Task: estimate the PBEsol result for CsO (Immm) (+2% biaxial strain in the (100) plane, other dimensions held).
Answer: theoretical band gap 1.7 eV

Q: What does GLLB-SC give for CdBe3S3Se (P3m1)?
A: The theoretical band gap is 3.6 eV.

Task: estimate the GW (G0W0@PBE) result for F6GeKNa (F-43m, #216).
Answer: theoretical band gap 10.4 eV

Experiment gives unstrained OsSb2 (Pnnm) a band gap of 0.2 eV.
Task: estimate the HSE06@PBE result for osmium diantimonide (Pnnm, #58) (+1% [100] uniaxial strain).
Answer: theoretical band gap 0.7 eV

Q: What does LDA give for a sheet of MoS2?
A: The theoretical band gap is 0.0 eV.

Q: What does LAK give for magnesium manganite (I41/a, #88) (remark: not the ground state)?
A: The theoretical band gap is 1.0 eV.

When K3Sb (P63/mmc) is measured, the band gap is 1.1 eV (α).
Task: estimate the HSE06 result for hexagonal potassium antimonide.
Answer: theoretical band gap 1.0 eV

Q: What does rev-vdW-DF2 give for Pd2SSe3 (Pc, #7) (at p = 2 GPa)?
A: The theoretical band gap is 0.0 eV.

Task: estimate the PBE+D3(BJ) result for Ga2Na2Se3Te (P3m1, #156) (lattice parameters set to In2Ga2Se3Te values).
Answer: theoretical band gap 0.0 eV

Task: estimate the MS2 result for GeSiO4 (I-4).
Answer: theoretical band gap 5.0 eV

In the lab, BeSe (F-43m) shows a band gap of 4.0 eV.
Task: estimate the revPBE+D3(BJ) result for wurtzite beryllium selenide.
Answer: theoretical band gap 3.2 eV

Task: estimate the LAK result for Y7GaN8 (P-6m2).
Answer: theoretical band gap 1.6 eV

In the lab, HfO2 (monoclinic, P21/c) shows a band gap of 5.7 eV.
Task: estimate the HSE06@PBE result for hafnium oxide (P3221, #154).
Answer: theoretical band gap 6.0 eV

Measurements on LiF (Fm-3m) find an optical gap of 12.61 eV (at an unstated temperature).
Task: estimate the GW (G0W0@PBE) result for lithium fluoride (Fm-3m, #225).
Answer: theoretical band gap 13.6 eV

Task: estimate the PBEsol result for CVZr2 (P63/mmc, #194) (lattice parameters set to Zr2AlC values).
Answer: theoretical band gap 0.0 eV

Task: estimate the mBJ result for GaAlPBi (Pmm2).
Answer: theoretical band gap 0.2 eV

Task: estimate the GFN1-xTB (tight binding) result for S5Se3W2Zr2 (P3m1, #156) (remark: doubtful: it relaxed to a cell whose proportions differ from the given one's by over 8%).
Answer: theoretical band gap 0.0 eV

Q: What does PBE give for TaNbCN (P4/mmm)?
A: The theoretical band gap is 0.0 eV.

Task: estimate the PBE result for HgSSeZn (Pmm2, #25) (remark: doubtful: the gap is so narrow that the bands may be crossed or inverted).
Answer: theoretical band gap 0.0 eV

Measurements on unstrained Cs3Sb2I9 (layered perovskite, P-3m1) find a band gap of 2.05 eV.
Task: estimate the PBE result for 2D layered cesium antimony iodide ((0001) plane strained biaxially by +0.8%).
Answer: theoretical band gap 1.6 eV

Q: What does HSE06@PBE give for AlIn2GaN4 (Cm)?
A: The theoretical band gap is 1.7 eV.

Experimentally, Si (Fd-3m) has a band gap of 1.12 eV (diamond cubic, 300 K, absorptance spectroscopy with Tauc analysis).
Q: What does PBE0 give for diamond cubic silicon?
A: The theoretical band gap is 2.0 eV.

Q: What does WC give for Ga3N2As (P3m1) (-0.5% biaxial strain in the (0001) plane)?
A: The theoretical band gap is 0.0 eV.

Task: estimate the HSE06@PBE result for Li2NbO6Ta (I4mm, #107) ((001) plane strained biaxially by +1.5%, remaining dimensions unchanged).
Answer: theoretical band gap 3.8 eV

Q: What does HSE06@PBE give for SSeZn2 (P3m1, #156) ((0001) plane strained biaxially by +1.5%)?
A: The theoretical band gap is 2.4 eV.

Q: What does PBE+D3(BJ) give for HfS2Se2Sn (P3m1, #156) ((0001) plane strained biaxially by -3.6%, remaining dimensions unchanged) (remark: doubtful: the gap is so narrow that the bands may be crossed or inverted)?
A: The theoretical band gap is 0.1 eV.

Task: estimate the GFN1-xTB (tight binding) result for GeSi9 (Cm, #8).
Answer: theoretical band gap 0.5 eV

Task: estimate the HSE06@PBE result for zinc thiogallate (P-42m, #111).
Answer: theoretical band gap 3.2 eV

Measurements on La2O3 (C-form, Ia-3) find an optical gap of 5.6 eV (film, onset of strong absorption, UV absorption edge).
Q: What does PBE0 give for bixbyite lanthanum oxide?
A: The theoretical band gap is 5.7 eV.

Q: What does GLLB-SC give for spinel CdSe4Y2 (strained +2.25% in shear between [110] and [001])?
A: The theoretical band gap is 1.6 eV.

Task: estimate the PBE+D3(BJ) result for T-La2CuO4 (I4/mmm).
Answer: theoretical band gap 0.0 eV

Measurements on unstrained BaSnO3 (perovskite, Pm-3m) find a band gap of 3.1 eV.
Q: What does PW91 give for cubic BaSnO3 (Pm-3m) (-1% biaxial strain in the (111) plane)?
A: The theoretical band gap is 0.8 eV.